DFT results

We ran r2SCAN+D4 on Ga2In3N4As in I-4m2 and found that its theoretical bandgap is 0.00 eV.
When CdI2-type hafnium diselenide (under +3.38% shear between [11-20] and [1-100]) is calculated with ωB97X, the theoretical bandgap is 5.15 eV. Measurements on unstrained HfSe2 (1T octahedral layered, P-3m1) find a band gap of 1.13 eV.
We ran PBEsol on Ta5Sb in Cmmm and found that its formation energy from the elements is -0.05 eV/atom.
When Li2RuO3 (lithium ruthenate) in Immm is calculated with PBEsol (remark: doubtful), the volume is 8.5 A^3/atom.
When Mg4Sn3 intermetallic in Immm (at a pressure of 2 GPa) is calculated with HISS, the volume is 22.4 A^3/atom.
We ran r2SCAN on LiYbCd intermetallic in P-6m2 (ε_[11-20] = -4.5%, uniaxial) (remark: doubtful) and found that its strain energy is 6.180 meV per atom.
We ran r2SCAN on ZrFePb2O6 in Fm-3m (on the lattice of TiFePb2O6) and found that its average DOS within approximately ±0.2 eV of the Fermi level is 0.363 states/eV per atom, its spin polarisation of the electronic states near the Fermi level is -100 % and its maximum local spin moment is 1.658 μB.
When Cs2GeTe2 in Ibam is calculated with HSE06 (remark: doubtful), the effective mass of electrons is 1.06 mₑ.